Calculated properties

Calculations on Mn2 O4 Si1 (Fddd, orthorhombic) with DFT-HSE06 yield a volume per atom of 11 Å³ per atom. Experiment gives Mn2 O4 Si1 (Pnma) a volume of 11.62 Å³/atom (diffraction).
With DFT-r2SCAN, we obtain for Li1 N1 O1 Th1 (Pnma, orthorhombic) a volume per atom of 15 Å³ per atom.
Calculations on BaBeSi2O6 (P21) with DFT-r2SCAN yield a volume per atom of 12 Å³ per atom.
With DFT-PBE, we obtain for Ba2BiSbO6 (R-3) a volume per atom of 16 Å³ per atom. Measurements on Ba2BiSbO6 (R-3) find a volume of 15.66 Å³/atom (diffraction).
Calculations on As1 Cl1 Te1 (P6_3mc, hexagonal) with r2SCAN+rVV10 yield a volume per atom of 27 Å³ per atom.
Calculations on IrAlSi (P4/nmm) with DFT-r2SCAN yield a volume per atom of 15 Å³ per atom.
Calculations on Li2AgSn2 (I41/amd) with DFT-r2SCAN yield a volume per atom of 21 Å³ per atom.
With DFT-PBE, we obtain for N2 Nb1 Rb1 (I-42d, tetragonal) a volume per atom of 20 Å³ per atom.
Calculations on Na2Cr3Si2O8 (P4) with r2SCAN+U yield a volume per atom of 12 Å³ per atom.
Calculations on Gd1 O4 Sb1 (I4_1/a, tetragonal) with r2SCAN+rVV10 yield a volume per atom of 13 Å³ per atom.
Calculations on Al3 B4 Ti2 (P3m1, trigonal) with DFT-r2SCAN yield a volume per atom of 11 Å³ per atom.
With r2SCAN+U, we obtain for F1 O1 V1 (Cm, monoclinic) a volume per atom of 11 Å³ per atom.
Calculations on NiCoO2F (P-1) with r2SCAN+rVV10 yield a volume per atom of 9 Å³ per atom.
With DFT-r2SCAN, we obtain for Li3 P7 (R3m, rhombohedral) a volume per atom of 21 Å³ per atom.
Calculations on Sb1 Te1 Th2 (P4/mmm, tetragonal) with DFT-r2SCAN yield a volume per atom of 29 Å³ per atom.
Calculations on Ag4 Al1 Ca4 (I4/mmm, tetragonal) with DFT-r2SCAN yield a volume per atom of 26 Å³ per atom.